We ran HSE on the cesium yttrium zinc selenide CsYZnSe$_{3}$ in Cmcm and found that its calculated energy gap is 3.0 eV. In experiments on it, the band gap is 2.41 eV ((010) face, optical).
When CdH$_{3}$SI$_{3}$ in Pm is calculated with HSE, the calculated energy gap is 3.1 eV.